Task: estimate the PBE+U result for wolframite NiWO4.
Answer: average volume per atom 11.2 A^3/atom
As measured, it has a volume of 10.65 Å³/atom (diffraction).

Q: What does PBE give for WC-type TaC (P-6m2)?
A: The average volume per atom is 11.6 A^3/atom.
Measurements on TaC (Fm-3m) find a volume of 11.04 Å³/atom (diffraction).

Task: estimate the SevenNet-0 (machine-learned potential) result for Ni4SiGe3 (Pm) (+1% uniaxial strain along [100]).
Answer: average volume per atom 13.3 A^3/atom

Q: What does Stillinger-Weber (force field) give for ordered Cd0.5Zn0.5S (P3m1)?
A: The average volume per atom is 22.2 A^3/atom.

Task: estimate the AM05 result for Pb2HfZrO6 (R3m).
Answer: average volume per atom 14.4 A^3/atom

Task: estimate the PET-OMAD-S (machine-learned potential) result for WTiO4 (Cmmm) (-0.5% isotropic strain within the (100) plane).
Answer: average volume per atom 10.7 A^3/atom

Q: What does PBE give for fcc Au?
A: The average volume per atom is 18.3 A^3/atom.
In experiments on it, the volume is 16.96 Å³/atom (diffraction).

Task: estimate the PBEsol result for NbP (P-6m2).
Answer: average volume per atom 15.6 A^3/atom